First-principles data

r²SCAN+D3(BJ)-ATM run on CaS4Sr3 (P4/mmm), biaxially strained by -1.5% in the (100) plane (remark: without LO-TO splitting) finished: top optical phonon = 301 cm⁻¹
PBEsol run on orthorhombic BaSi2 (Pnma), -1% uniaxial strain along [010] (remark: without LO-TO splitting) finished: top optical phonon = 487 cm⁻¹ [measured: BaSi2 (orthorhombic, Pnma): highest zone-centre phonon = 486 cm⁻¹ (film, Raman microscopy)]